B27 FeB by r²SCAN => a 5.492 Å, lattice constant b 2.924 Å, c-axis length 4.047 Å [observed: a = 5.501, b = 2.948, c = 4.06 Å (powder X-ray diffraction, on the paper's own axes)]
ceria (CeO₂) by rVV10 => atomic volume 13.9 A^3/atom [observed: volume 13.19 Å³/atom (295 K, diffraction)]
CsInTe₂ (C2/c) by r²SCAN+rVV10 => calculated smallest direct gap 1.91 eV
B2 CoAl (Pm-3m) by r²SCAN+D3 => second-order elastic constant C33 338 GPa, second-order elastic constant C44 167 GPa, second-order elastic constant C66 167 GPa
calcite-type CoCO₃ by r²SCANh, Reuss's bound, as under hydrostatic pressure => compression modulus 132 GPa [observed: bulk modulus 125 GPa (calcite structure, powder, 300 K, high-pressure energy-dispersive XRD)]
PbFeO(BO₃) (Pnma) by r²SCAN0 => calculated smallest direct gap 4.81 eV
GaV₄S₈ (F4̄3m) by vdW-DF-cx => heat of formation -1.02 eV atom⁻¹
Ba(N3)2 (P21/m) by r²SCANh => heat of formation -0.21 eV atom⁻¹ [observed: formation enthalpy -22 kJ/mol]
wurtzite BeO (P63mc) by BLYP => high-frequency dielectric constant ε_∞ 3.02 [observed: electronic permittivity 2.95 (wurtzite)]
triclinic CuWO₄ (P1̄) by LAK (remark: in its own antiferromagnetic order) => magnetization M 0.00 μ_B/atom
Cu3Mg(OH)6Cl2 (P-3m1) by r²SCAN+D4 => longitudinal velocity of sound 5.14 km/s, shear wave velocity 2.92 km/s, θ_Debye 434 K
Hg₃Se₂Br₂ (C2/m) by GGA-PBE => a 19.104 Å, lattice constant b 9.659 Å, c-axis length 9.774 Å, lattice angle β 90.51 deg [observed: a = 17.529, b = 9.408, c = 9.775 Å (on the paper's own axes)]
Sr₂CuO₂Br₂ (I4/mmm) by revPBE+D3 => magnetization M 0.00 μ_B/atom
antifluorite K₂Te by r²SCAN, corrected for spin-orbit coupling => heat of formation -1.22 eV atom⁻¹
BaY₂ZnO₅ (Pnma) by HSE => a 12.308 Å, lattice constant b 5.697 Å, c-axis length 7.078 Å [observed: a = 7.07, b = 12.337, c = 5.709 Å (orthorhombic green phase (BaY2CuO5 type), (Pbnm setting, x-ray powder Rietveld refinement, on the paper's own axes)]
AgInTe₂ (I4̄2d) by RPBE => atomic volume 36.7 A^3/atom [observed: volume 33.02 Å³/atom (diffraction)]